Sn2GeSe6 in P-31m, #162 / MACE-MPA-0+D3(BJ) (machine-learned potential) / lowest Γ-point phonon frequency excluding acoustic modes (imaginary reported as negative): 41.16 cm⁻¹
PbSi3 in P-4m2 / PET-OMAD-S (machine-learned potential) / lowest Γ-point phonon frequency excluding acoustic modes (imaginary reported as negative): 73.16 cm⁻¹
TiSnS4, sheet / DFT-r2SCAN / lowest Γ-point phonon frequency excluding acoustic modes (imaginary reported as negative): -115.2 cm⁻¹
hcp iron in P63/mmc, #194 / DFT-PBE / lowest Γ-point phonon frequency excluding acoustic modes (imaginary reported as negative): 238.3 cm⁻¹
InGaAl2Se6 in R3, #146 / MACE-MPA-0 (machine-learned potential) / lowest Γ-point phonon frequency excluding acoustic modes (imaginary reported as negative): 56.22 cm⁻¹
InSbS4 in Cmmm, #65 / MACE-MPA-0 (machine-learned potential) / lowest Γ-point phonon frequency excluding acoustic modes (imaginary reported as negative): -88.21 cm⁻¹
Hf2V2WMo in C2/m, #12 / DFT-PBE / lowest Γ-point phonon frequency excluding acoustic modes (imaginary reported as negative): 122.4 cm⁻¹
Ag4CuAuIn2 in Pmm2, #25 / SevenNet-0 (machine-learned potential) / lowest Γ-point phonon frequency excluding acoustic modes (imaginary reported as negative): 45.95 cm⁻¹
Ca3ZnO4 in Pm-3m, #221 / SevenNet-l3i5 (machine-learned potential) / lowest Γ-point phonon frequency excluding acoustic modes (imaginary reported as negative): -187.6 cm⁻¹
YScAl2O6 in P21/c, #14 / SevenNet-0+D3(BJ) (machine-learned potential) / lowest Γ-point phonon frequency excluding acoustic modes (imaginary reported as negative): -63.57 cm⁻¹
bismuth monochloride in C2/m, #12 / PET-OMAD-S+D3(BJ) (machine-learned potential) (remark: doubtful: it relaxed to a cell whose proportions differ from the given one's by over 8%) / lowest Γ-point phonon frequency excluding acoustic modes (imaginary reported as negative): 30.55 cm⁻¹
InAlO3 in R3c, #161 / DFT-PBEsol / lowest Γ-point phonon frequency excluding acoustic modes (imaginary reported as negative): 144.8 cm⁻¹
LiBiHf2O6 in C2/m, #12 / MACE-MPA-0+D3(BJ) (machine-learned potential) / lowest Γ-point phonon frequency excluding acoustic modes (imaginary reported as negative): -36.20 cm⁻¹
β-silicon nitride, +1.6% (0001) biaxial strain / DFT-PBEsol / lowest Γ-point phonon frequency excluding acoustic modes (imaginary reported as negative): 183.4 cm⁻¹ / mean clamped-ion dielectric constant: 4.349 [measured: unstrained Si3N4 (P63/m): electronic permittivity = 4]
Pb2ZrSnS6 in Cm, #8 / MACE-MPA-0 (machine-learned potential) (remark: doubtful: it relaxed to a cell whose proportions differ from the given one's by over 8%) / lowest Γ-point phonon frequency excluding acoustic modes (imaginary reported as negative): 29.54 cm⁻¹
CsBa2AsBr2 in P-6m2, #187 / DFT-PBE / lowest Γ-point phonon frequency excluding acoustic modes (imaginary reported as negative): 28.23 cm⁻¹